Q: What does LDA give for the (11-20) CsHSe surface (space group #160) (d_slab = 8.4 Å)?
A: The calculated smallest direct gap is 2.762 eV.

Q: What does PBEsol give for the (001) GeSi2 surface (space group #141) (H-passivated thin film, t = 12.4 Å)?
A: The calculated smallest direct gap is 0.825 eV.

Task: estimate the HISS result for the (010) surface of NaO (space group Immm) (9.7 Å film).
Answer: calculated smallest direct gap 3.860 eV

Task: estimate the HSE06 result for the (11-20) Ce2N2Se surface (space group #164) (d_slab = 5.8 Å).
Answer: calculated smallest direct gap 2.130 eV

Q: What does PBEsol give for the (001) HfFeGe surface (space group #129) (d_slab = 6.2 Å)?
A: The calculated smallest direct gap is 0.569 eV.

Task: estimate the PBEsol result for the (10-11) CaMg2P2O8 surface (space group #147) (d_slab = 11.5 Å).
Answer: calculated smallest direct gap 4.450 eV

Task: estimate the HSE12s result for the (11-20) BeZnTe2 surface (space group #156) (d_slab = 10.3 Å).
Answer: calculated smallest direct gap 3.110 eV

Task: estimate the HSE06 result for CsAuClF2 (space group #12) (remark: doubtful: it relaxed to a cell whose proportions differ from the given one's by over 8%).
Answer: calculated smallest direct gap 3.116 eV

Q: What does HSE06 give for the (100) Sc2Ga3AlN6 surface (space group #12) (d_slab = 13.6 Å)?
A: The calculated smallest direct gap is 2.146 eV.

Task: estimate the r2SCAN+rVV10 result for RuBiSb (space group #14) (remark: doubtful: the gap is so narrow that the bands may be crossed or inverted).
Answer: calculated smallest direct gap 0.363 eV

Q: What does LDA give for TaIrO4 (space group C2/m)?
A: The calculated smallest direct gap is 1.060 eV.

Task: estimate the HSE12s result for the (110) Ba4AsSe2 surface (space group #63) (d_slab = 8.7 Å) (remark: doubtful: the gap is so narrow that the bands may be crossed or inverted).
Answer: calculated smallest direct gap 0.229 eV

Q: What does HISS give for the (010) Zr2TiGeO8 surface (space group #44) (d_slab = 9.9 Å)?
A: The calculated smallest direct gap is 4.247 eV.

Task: estimate the HSE06 result for the (11-20) MgCdSTe surface (space group #160) (d_slab = 6.5 Å).
Answer: calculated smallest direct gap 2.662 eV

Task: estimate the HSEsol result for the (001) surface of SrPo (space group Fm-3m) (10.1 Å film).
Answer: calculated smallest direct gap 2.427 eV

Q: What does HSE06 give for vacancy-ordered double perovskite K2TiCl6?
A: The calculated smallest direct gap is 3.542 eV.

Q: What does HSE06 give for CuGePS (space group #160)?
A: The calculated smallest direct gap is 0.691 eV.

Q: What does HISS+SOC give for the (010) Ga4AlP4Sb surface (space group #8) (d_slab = 3.9 Å)?
A: The calculated smallest direct gap is 2.850 eV.

Task: estimate the HSEsol result for the (110) Cd2SPo surface (space group #122) (d_slab = 8.9 Å).
Answer: calculated smallest direct gap 1.783 eV

Q: What does rVV10 give for a 2D sheet of HBiSe2O6 (space group #36) (3 monolayers)?
A: The calculated smallest direct gap is 2.161 eV.

Q: What does HISS+SOC give for the (11-20) Ga5N2P2Sb surface (space group #160) (d_slab = 5.5 Å)?
A: The calculated smallest direct gap is 0.903 eV.

Task: estimate the HISS+SOC result for a sheet of W3Mo2S7Se3 (space group Cm) (2 layers).
Answer: calculated smallest direct gap 1.379 eV and harmonic mean of the directional hole effective masses 0.341 mₑ

Task: estimate the GW (G₀W₀@r2SCAN) result for the (100) SrO2 surface (space group #63) (d_slab = 5.2 Å) (remark: doubtful).
Answer: calculated smallest direct gap 5.499 eV

Q: What does HSE06 give for the (101) ThNCl surface (space group #129) (d_slab = 10.5 Å)?
A: The calculated smallest direct gap is 4.179 eV.

Task: estimate the r2SCAN+SOC result for the (11-20) NaZr2AsTe2 surface (space group #166) (d_slab = 4.0 Å) (remark: doubtful: the gap is so narrow that the bands may be crossed or inverted).
Answer: calculated smallest direct gap 0.079 eV

Q: What does HISS+SOC give for the (110) AuSnInSe3 surface (space group #63) (d_slab = 11.5 Å)?
A: The calculated smallest direct gap is 1.287 eV.

Q: What does HISS give for the (001) Y2Se3 surface (space group #70) (d_slab = 12.1 Å)?
A: The calculated smallest direct gap is 3.069 eV.

Task: estimate the HISS result for the (100) surface of MgZn2S3 (space group Cmc21) (5.8 Å film).
Answer: calculated smallest direct gap 4.733 eV

Task: estimate the HISS+SOC result for a (11-20)-oriented slab of MgCN2 (around 8 Å in thickness).
Answer: calculated smallest direct gap 5.066 eV

Task: estimate the HSE06+D3 result for 4H-CdBr2.
Answer: calculated smallest direct gap 4.093 eV and harmonic mean of the directional hole effective masses 1.056 mₑ
Experiment gives CdBr2 (R-3m) an optical gap of 4.96 eV (lowest exciton absorption band).

Task: estimate the HSE06 result for the (110) alpha-NaVO3 surface (d_slab = 13.8 Å).
Answer: calculated smallest direct gap 4.592 eV
Measurements on bulk NaVO3 (C2/c) find a band gap of 3.1 eV (powder, 295 K, diffuse reflectance).

Q: What does HISS+SOC give for a 2D sheet of InGaSeTe (space group #186) (3 monolayers)?
A: The calculated smallest direct gap is 1.603 eV.